Calculated properties

tetragonal Cu₄ZrS₄ (I-42m, #121) by DFT (r2SCAN) (remark: doubtful) => average electron effective mass 0.81 mₑ
cubic TiCrMnAl(110) (F-43m, #216), film 6.3 angstroms in thickness by rMS-RPBEl (remark: doubtful) => workfunction 4.26 eV
In2Al4P5As (P3m1), Sn substituting for In (site 1 of 2), 25% Sn by DFT (r2SCAN) (remark: doubtful) => net spin magnetisation per cell 0.444 μB, largest local magnetic moment (spin contribution) 0.110 μB
monoclinic ordered Mg₀.₃₇₅Cd₀.₂₅Zn₀.₃₇₅S (Pm, #6), neutral Zn vacancy (VZn) (site 2 of 3), 32-atom supercell, referenced to the pure elements by DFT (r2SCAN) (remark: doubtful: the cell, or its vacuum, may be too small for this result) => energy of formation 3.90 eV
monoclinic In₂BiO₅(110) (C2/c, #15), film 10.0 angstroms in thickness by PBEsol+D3(BJ) (remark: doubtful: the cells may differ in a second way, such as a distortion that only some of them made, so their differences needn't come from the stated change) => VBM depth below vacuum 6.70 eV
Mo2S2SeTe, As substituting for S (site 2 of 2) in a sheet, 25% As by DFT (PBEsol) (remark: doubtful) => workfunction 4.90 eV
Heusler TiPd₂Sn(110), film 9.0 angstroms in thickness by DFT (r2SCAN) => specific surface energy 1.35 J m-2
tetragonal Mg₄GaSn(101) (P4/mmm, #123), film 7.6 angstroms in thickness by DFT (PBEsol) => DOS near E_F (about ±0.2 eV) 0.534 states/eV per atom
Nb3B4 (Immm) by DFT (PBEsol) => atomic volume 10.3 Å^3/atom [measured: volume = 10.97 Å³/atom (diffraction)]
triclinic HgTeCl (P-1, #2), two-dimensional structure, 4-layer stack by HSE06+D3 => calculated E_gap 1.46 eV
orthorhombic Mo₁₂Ir₂PtAl (Pmm2, #25), neutral Ir on the Mo site (IrMo) (next to 4 Ir and 10 Mo), 32-site supercell by DFT (r2SCAN) => DOS near E_F (about ±0.4 eV) 0.757 states/eV per atom
cubic silicon (Si) (Ia-3, #206), substitutional Be dopant (BeSi), 1 in every 64 substituted by DFT (r2SCAN) => substitution energy 1.38 eV
monoclinic Ba₄Sr₃Ca₂ (C2/m, #12) by optB88-vdW => DOS near E_F (about ±0.2 eV) 1.433 states/eV per atom
trigonal Cd₂ZnSeTe₂ (P3m1, #156), Br incorporated on the Se sublattice (BrSe) (next to 3 Cd and 1 Zn), 1 in every 6 substituted by hybrid DFT (HSE06) (remark: doubtful: a missing or small moment may come from starting with too little spin, or none) => net spin magnetisation per cell 0.000 μB, largest local magnetic moment (spin contribution) 0.000 μB
tetragonal SrHN (I4mm, #107) by hybrid DFT (HSE06) (remark: doubtful) => hole effective mass (harmonic mean over directions) 0.844 mₑ
monoclinic ZrBrCl (P2₁/m, #11), two-dimensional structure, number of layers: 1 by DFT (LDA) (remark: doubtful) => average electron effective mass 0.55 mₑ
Mg2HgZnSe4 (I-42m) by PET-OMat-S (machine-learned potential) => atomic volume 26.9 Å^3/atom
tetragonal Ti₂Pt₉Zn (P4/mmm, #123), neutral Pt vacancy (VPt) (site 1 of 4), 24-atom supercell, referenced to the pure elements by r2SCAN+D3(BJ)-ATM => energy of formation 1.83 eV
Zr5Ga2Sb (Fmmm), neutral Ga interstitial, 32-atom cell by DFT (PBEsol) => DOS near E_F (about ±0.4 eV) 0.940 states/eV per atom
trigonal ordered Ba₀.₅Sr₀.₅AgZn(11-20) (P-3m1, #164), film 9.2 angstroms in thickness by r2SCAN+SOC => workfunction 2.96 eV
orthorhombic V₄WSn (Cmmm, #65) by DFT (r2SCAN) => atomic volume 15.0 Å^3/atom
CeMo2CSi2 (P4/mmm), Ga substituting for Si, 1 in 8 by DFT (PBEsol) => substitution energy 0.48 eV
monoclinic Ba₂SiSSe₃ (P2₁/m, #11) by SevenNet-l3i5 (machine-learned potential) => compression modulus 17 GPa
tetragonal SrLaTi₂O₆ (I-42m, #121) by hybrid DFT (HSE06) => DOS near E_F (about ±0.4 eV) 0.242 states/eV per atom
Cs2CuAuCl6 (I4/mmm) by hybrid DFT (HSE06) => calculated E_gap 1.46 eV
orthorhombic Mg₃Ga (Pmmn, #59) by DFT (r2SCAN) => a 4.815 angstrom, lattice parameter b 6.059 angstrom, unit-cell parameter c 5.518 angstrom
cubic CoPtZn₂(110) (Fm-3m, #225), film 6.2 angstroms in thickness by HSE03 => magnetic moment per atom 0.47 Bohr magnetons per atom
orthorhombic YNiAl₃ (Pnma, #62) by MACE-MPA-0 (machine-learned potential) => heat of formation -0.61 eV atom⁻¹ [measured: formation enthalpy = -299 kJ/mol (high-temperature direct synthesis calorimetry)]
orthorhombic La₂Ni₃PtGe₄ (C222, #21) by DFT (PBEsol) => DOS near E_F (about ±0.4 eV) 0.608 states/eV per atom
Ba2SrZn, (110) film, about 8 Å thick, with Rb for the outermost Ba by DFT (r2SCAN) => DOS near E_F (about ±0.2 eV) 0.836 states/eV per atom
Pt3Te8 (R-3), (0001) surface, 7.2 Å film by DFT (PBEsol) => specific surface energy 0.48 J m-2
tetragonal LaZnGa₃ (I4mm, #107), Al incorporated on the Ga sublattice (AlGa) (5-fold site), 1 in every 15 substituted by WC (remark: doubtful: it includes the strain energy of another functional's geometry) => substitution energy 0.26 eV